crystal  space group  case  theory  remark  result  expt.
KIr2Si2  I4/mmm  (001) surface, another cut  r²SCAN  -  surface energy per unit area 0.58 J m⁻²  -
cubic perovskite RbCaF$_3$  -  -  r²SCAN  -  net spin moment 0.00 μB per atom  -
Sr2CoTaO6  Fm-3m  -  evGW0 from PBE  -  E$_g$^dir (evGW₀) 2.66 eV  -
(Ba, O) defect pair in the Al$_1$Ga$_{17}$In$_{18}$N$_{36}$ layer (d = 4 nm)  -  -  HSE06 configuration-coordinate curves, with band edges from PBE+U shifted to HSE06  -  electron-capture barrier energy 0.124 eV  -
L12 Pd$_3$Pb  -  -  GGA-PBE  -  V/N 17.4 Å³ per atom  volume = 16.16 Å³/atom (diffraction)
Zr5Te4  I4/m  (210) surface  r²SCAN+rVV10  -  E$_{vac}$ − E$_F$ 3.55 eV  -
rutile GeO$_2$  -  -  r²SCAN+rVV10  -  rigidity modulus 150 GPa; elastic modulus 376 GPa  shear modulus = 150.9 GPa (rutile, 293 K, Hill average of single-crystal elastic constants, ultrasonic pulse), Young's modulus = 378 GPa (tetragonal, isotropic average)
Ba$_2$CdB$_6$O$_{12}$  R$\bar{3}$, no. 148  (10$\bar{1}$4) slab  r²SCAN+rVV10  -  surface energy per unit area 0.75 J m⁻²  -
CuAlTe$_2$  P$\bar{4}$m2, no. 115  -  HSE06+D3  -  computed electronic band gap 1.78 eV  CuAlTe2 (I-42d): band gap = 2.06 eV
Cs2LiAlCl6  P-3m1  -  r²SCAN+rVV10  -  ρ$_{calc}$ 3.26 g cm⁻³; signed distance to the hull of all other phases (positive above) -18 meV/atom; cohesive energy 3.68 eV/atom  -
Ge: the Ge(001) surface with 3 O and 2 H added, structure eede13  -  -  Ours   (PBEsol)  -  energy difference ΔE with respect to the starting configuration -1.90 eV  -
farringtonite Mg$_3$(PO$_4$)$_2$  -  -  r²SCAN  -  E$_{form}$ -2.87 eV/atom  formation enthalpy = -3780 kJ/mol (powder, 298 K, tabulated thermochemical value)
PbHfO$_4$  P2/c, no. 13  -  r²SCAN+rVV10  -  E$_{form}$ -2.42 eV/atom  -
Sr$_2$Pd$_2$Al  Immm, no. 71  -  GGA-PBE  -  net spin moment 0.00 μB per atom  -
vacancy-ordered double perovskite K$_2$PdCl$_6$  Fm$\bar{3}$m, no. 225  -  TASK  -  TASK-calculated energy separation between the lowest direct gap and the fundamental gap 0.02 eV  -
NV defect (q = −1) in 3C-SiC with Sn in three back positions and strain components of +0.1%, +0.1% and −1%  -  -  r²SCAN energies of spin-polarised determinants  -  triplet-to-singlet excitation energy 0.17 eV  -
BaRu$_2$Al$_9$  P6/mmm, no. 191  -  r²SCAN  -  V/N 19.3 Å³ per atom  -
KCl·H2O  Pmma  -  HSE  -  computed direct gap E$_g$^dir 6.52 eV  -
chalcopyrite MgSiAs2  I-42d  -  r²SCAN  -  V/N 23.4 Å³ per atom  -
rock-salt BaS  Fm$\bar{3}$m, no. 225  -  r²SCAN  -  V/N 33.2 Å³ per atom  volume = 32.58 Å³/atom (diffraction)
Sr$_2$InN  Cmcm, no. 63  (001) slab  r²SCAN+rVV10  -  E$_{vac}$ − E$_F$ 3.04 eV  -
BaZr$_2$SeS$_3$  I4/mmm, no. 139  -  r²SCAN+rVV10  -  E$_{form}$ -2.02 eV/atom  -
ZnTe, doped with 10^19.22 cm⁻³ P, grown at 1000 °C with anion share 0.2  -  -  VASP (PBEsol with hybrid band edges)  -  log₁₀ of the hole density in cm⁻³ 19.20; log₁₀ of the charge carried by compensating defects in e per cm³ 17.94; supersaturation Δμ -0.0919 eV  -
BaSc$_2$Ti$_3$Ru$_4$  P4/nmm, no. 129  (001) slab  r²SCAN  -  E$_{vac}$ − E$_F$ 2.52 eV  -
Pb$_2$Bi$_2$O$_2$S$_3$  C2/m, no. 12  -  r²SCAN+rVV10  -  ρ$_{calc}$ 7.92 g cm⁻³; signed distance to the hull of all other phases (positive above) 29 meV/atom; cohesive energy 3.80 eV/atom  -
TiC gate on 1.8-nm-thick HfO$_2$ and 0.4-nm-thick SiO$_2$ with 1 aluminum atom(s) in the capping plane, 2 nitrogen atom(s) in the oxygen plane and 4 aluminum atom(s) in the contact plane  -  -  PBEsol interface lineup with HSE06 oxide band edges  -  effective WF 4.52 eV  -
La$_2$GeI$_2$  P3m1, no. 156  -  r²SCAN+rVV10  -  computed electronic band gap 0.64 eV  -
BP, doped with 10^18 cm⁻³ Be, grown at 1100 °C with anion share 0.5  -  -  VASP (PBEsol)  -  log₁₀ of the hole density in cm⁻³ 17.83; acceptor depth 0.0710 eV; log₁₀ of the charge carried by compensating defects in e per cm³ 12.93  -
SrThI$_6$  P$\bar{3}$1c, no. 163  -  r²SCAN+rVV10  -  E$_{form}$ -1.59 eV/atom  -
zinc-doped GaAs with a dopant concentration of 10^19.25 cm⁻³, annealed at 475 °C after growth at 875 °C, an anion share of 0.5 and a hydrogen partial pressure of 10^−1 bar  -  -  VASP (PBEsol)  in holes, at the solubility limit  log10 of the doping limit in cm⁻³ 20.70  -
Rb$_3$Sr$_2$Pd$_6$Ge$_6$  I4/mmm, no. 139  -  r²SCAN+rVV10  -  V/N 28.0 Å³ per atom  -
LaYAl$_2$O$_6$  P2$_1$/m, no. 11  -  r²SCAN  -  E$_{form}$ -3.60 eV/atom  -